- B2NAs [Pm]: DFT (LDA) density of electronic states g(E) within roughly 0.4 eV on either side of the Fermi level 0.122 states/eV per atom
- baddeleyite (ZrO2), (010) surface plane, 7.9 Å film: DFT-r2SCAN (remark: doubtful: it includes the strain energy of another functional's geometry) surface energy per unit area 2.52 J/m2 [experiment: ZrO2 (monoclinic, P21/c): mean surface energy = 3.4 J/m² (surface enthalpy, anhydrous surface, averaged over facets, calorimetry on nanoparticles)]
- B2 CoFe, (110) surface plane, 10.0 Å film: WC electron work function 4.72 eV
- orthorhombic PdSi, (100) surface plane, 11.1 Å film: PET-OMAD-S (machine-learned potential) surface energy per unit area 1.67 J/m2
- Co4Al3Fe [Im-3m, no. 229], neutral antisite cobalt on the aluminum sublattice (CoAl), 32-atom cell: DFT-PBE density of electronic states g(E) within roughly 0.4 eV on either side of the Fermi level 0.571 states/eV per atom, DOS spin polarization near EF 0.47 %, net spin magnetisation per cell 24.88 μB, maximum atom-resolved spin moment 2.685 μB
- Al4PAs2Sb [Cm]: DFT-PBEsol calculated bandgap energy 0.81 eV
- BiSbTe3 [Cm, no. 8], 2D sheet, 1 layer: DFT (LDA) electron affinity (EA) 4.32 eV
- In5P4As [Imm2]: DFT-PBE lattice parameter a 4.248 angstrom, lattice parameter b 21.23 angstrom, unit cell dimension c 5.999 angstrom, crystal density 4.745 g/cm3, mean distance to the closest neighbouring atom 2.588 angstrom, minimum distance between any two atoms 2.579 angstrom
- LaIr2As2 [P4/nmm, no. 129]: DFT-PBE enthalpy of formation -0.79 eV atom⁻¹
- PdTa2Se5 [Cmcm, no. 63], 2D sheet, 1 layer: PBE+D3(BJ) electron work function 5.01 eV
- NbWSi4 [C2/m], (100) surface, 12.0 Å film: DFT-r2SCAN (remark: doubtful: it includes the strain energy of another functional's geometry) surface energy per unit area 2.18 J/m2
- NaMnF4 [P21/c], (001) surface, 11.2 Å film: DFT-PBE maximum atom-resolved spin moment 3.647 μB
- Co, (111) film, about 10 Å thick, with Fe for the outermost Co: DFT-PBEsol magnetic moment 1.90 μB per atom
- γ-GaSe [R3m], sheet, 1 layer: HSE06@PBE VBM depth below vacuum 6.32 eV [experiment: GaSe (P-6m2): ionisation energy = 5.4 eV (ultraviolet photoemission in ultrahigh vacuum)]
- CrPtTe2 [P-3m1, no. 164], (10-10) surface plane, 10.9 Å film: HSEsol (remark: doubtful: this k-mesh is coarse for a metal) electron work function 4.81 eV
- LaC2, slab cut parallel to the (001) plane, about 13 Å thick, with I for the outermost C: DFT-PBEsol mean distance to the closest neighbouring atom 2.019 angstrom, geometric thickness (center to center of the outermost atoms) 13.03 angstrom, distance from a substituent to the closest unsubstituted atom of the slab 2.249 angstrom
- MgCdSSe [P3m1, no. 156], (11-20) surface plane, 6.2 Å film: DFT-r2SCAN surface energy per unit area 0.47 J/m2
- Pd, slab cut parallel to the (001) plane, about 14 Å thick, with Rh for the outermost Pd: DFT-PBE density of electronic states g(E) within roughly 0.2 eV on either side of the Fermi level 2.205 states/eV per atom
- CdHg5Te6 [P1, no. 1], neutral tellurium interstitial (Te_i), 24-atom cell, from the pure elements: DFT-PBEsol (remark: doubtful: the cell, or its vacuum, may be too small for this result) formation energy E_f 1.27 eV
- TiVWN3 [Amm2, no. 38], (010) surface plane, 4.3 Å film: DFT-PBE surface energy per unit area 2.82 J/m2
- ordered In0.5Ga0.5Bi [P-4m2, no. 115], (001) surface plane, 14.3 Å film: PBE+D3(BJ) electron work function 4.29 eV
- Ga2PAs [P3m1]: PBEsol0 calculated bandgap energy 2.20 eV [experiment: Ga2PAs (alloy, F-43m): band gap = 2.0 eV (300 K)]
- ordered Mg0.5Cd0.5Te [R3m, no. 160], (11-20) surface plane, 4.6 Å film: PBE+D4 electron affinity (EA) 3.20 eV
- CuSe [P63/mmc], (10-10) surface, 10.1 Å film: DFT (LDA) (remark: doubtful: it includes the strain energy of another functional's geometry) surface energy per unit area 0.77 J/m2
- TiTaC [Imma, no. 74], substitutional vanadium impurity at the titanium site, 1 in 8: DFT-r2SCAN substitution energy 0.45 eV
- VB, slab cut parallel to the (001) plane, about 9 Å thick: DFT-PBEsol calculated bandgap energy 0.00 eV
- LiAsSe2 [C2/m, no. 12], neutral selenium monovacancy (VSe) (6-fold site), 32-atom cell, from the pure elements: DFT-PBEsol formation energy E_f 1.13 eV
- IrSbTe [Pca21, no. 29], (010) surface plane, 12.8 Å film: DFT-PBE (remark: doubtful: it includes the strain energy of another functional's geometry) surface energy per unit area 0.87 J/m2
- ordered HgS0.5Se0.5 [P3m1, no. 156], (11-20) surface plane, 4.3 Å film: HSEsol calculated bandgap energy 2.29 eV
- Y2Sc2InN5 [Cm]: DFT-PBEsol lattice parameter a 10.40 angstrom, lattice parameter b 4.684 angstrom, unit cell dimension c 7.371 angstrom
- Hf3CN2 [P-3m1, no. 164], neutral hafnium monovacancy (VHf) (next to 6 N), 24-atom cell: DFT-r2SCAN average nearest-neighbor outward relaxation at the defect site 0.117 angstrom, largest displacement magnitude among host-lattice atoms 0.117 angstrom
- InGa2PAs2 [Cm, no. 8], substitutional silicon impurity at the phosphorus site (SiP), 1 in 5: DFT-r2SCAN calculated max. energy gap near EF 0.825 eV, calculated HOMO-LUMO gap 0.000 eV